First-principles data

orthorhombic HfSiO₄ (space group Cmmm, #65), (001)-plane biaxial strain: -3%; GGA-PBE (remark: without LO-TO splitting); highest-frequency Γ mode without LO–TO splitting 897 cm⁻¹ [experimental value: unstrained HfSiO4 (I41/amd): highest zone-centre phonon = 1018 cm⁻¹ (Raman spectroscopy)]